DFT results

## Nb3Mo3CoAg (space group R3)
GGA-PBE results
volume: 16 Å³/atom

## In2GaSb3 (space group #119)
MACE-MPA-0 (machine-learned potential) results
volume: 34 Å³/atom

## ordered Sn0.4Ge0.2Si0.4 (space group #44), [100] axis strained uniaxially by -1.2%
r2SCAN meta-GGA results
volume: 26 Å³/atom

## HfTiCSi (space group #160), (0001) in-plane biaxial strain of +3%
GGA-PBE results
volume: 15 Å³/atom

## SrCd2As2 (space group #164), (0001) in-plane biaxial strain of +2.4%
PET-MAD-S 1.6 (machine-learned potential) results
volume: 27 Å³/atom

## Mn4GaAlB4 (space group #65), (010) in-plane biaxial strain of -1%
MACE-MPA-0 (machine-learned potential) results
volume: 9 Å³/atom

## zinc-blende AlP (space group F-43m)
GGA-PBE results
volume: 21 Å³/atom

## CdCoTe2 (space group #115)
GGA-PBE results
volume: 30 Å³/atom

## Hg2Mg2S3Se (space group #156)
PET-OMAD-S (machine-learned potential) results
volume: 25 Å³/atom

## GeBi2Sb2Te7 (space group #164), (0001) in-plane biaxial strain of +1%
DFT-LDA results
volume: 31 Å³/atom

## marcasite-type iron diselenide (space group #58)
GGA-PBE results
volume: 17 Å³/atom
experimental value: volume 16.48 Å³/atom (50 K, diffraction)

## PbSi4C3Ge2 (space group #119)
GGA-PBE results
volume: 16 Å³/atom

## GaB3N4 (space group #44), at 3 gigapascals
DFT-LDA results
volume: 9 Å³/atom

## GaBP2 (space group #115), (001) in-plane biaxial strain of -1%
GGA-PBEsol results
volume: 15 Å³/atom

## cristobalite-type boron arsenate (space group #82), (110) in-plane biaxial strain of -0.75%
GGA-PBEsol results
volume: 11 Å³/atom
experimental value: unstrained BAsO4 (I-4): volume 11.26 Å³/atom (diffraction)

## HfSnS4 (space group #119)
GGA-PBE results
volume: 26 Å³/atom

## Mo6TlS8 (space group #148)
r2SCAN meta-GGA results
volume: 20 Å³/atom

## TiCu (space group #194)
GGA-PBEsol results
volume: 16 Å³/atom
experimental value: TiCu (P4/mmm): volume 14.08 Å³/atom (diffraction)

## ZrSi3O8 (space group #65)
r2SCAN+rVV10 results
volume: 9 Å³/atom

## InGaAl2O6 (space group #8)
GGA-PBEsol results
volume: 11 Å³/atom

## La3AlC (space group #221)
DFT-LDA results
volume: 27 Å³/atom

## InGa2Al3As6 (space group #157)
r2SCAN+D3(BJ) results
volume: 23 Å³/atom

## molybdenum mononitride (space group #194), (0001) in-plane biaxial strain of -0.8%
r2SCAN meta-GGA results
volume: 10 Å³/atom
experimental value: unstrained MoN (P63mc): volume 10.01 Å³/atom (diffraction)

## Si3Ge2Sn (space group P3m1), +0.5% biaxial strain in the (0001) plane
GFN1-xTB (tight binding) results
volume: 24 Å³/atom

## In5Sb3Bi2 (space group #160)
PET-OMat-S (machine-learned potential) results
volume: 38 Å³/atom

## WIrO4 (space group #113)
PET-OMat-S (machine-learned potential) results
volume: 12 Å³/atom

## cubic vanadium monocarbide
GGA-PBEsol results
volume: 9 Å³/atom
experimental value: volume 9.14 Å³/atom (diffraction)

## ordered Sn0.25Si0.75 (space group #115)
MS2 results
volume: 23 Å³/atom

## CuSn (space group Pm-3m)
GGA-PBE results
volume: 19 Å³/atom
experimental value: CuSn (P63/mmc): volume 19.33 Å³/atom (diffraction)

## Mo2S3Se (space group P3m1)
DFT-LDA results
volume: 17 Å³/atom

## hcp gold (space group #194), (11-20) in-plane biaxial strain of +0.8%
EAM (force field) results
volume: 17 Å³/atom
experimental value: unstrained Au (P63/mmc): volume 17.77 Å³/atom (diffraction)

## CuGaS2 (space group R-3m), +1.5% biaxial strain in the (0001) plane
DFT-LDA results
volume: 15 Å³/atom
experimental value: unstrained CuGaS2 (I-42d): volume 18.72 Å³/atom (diffraction)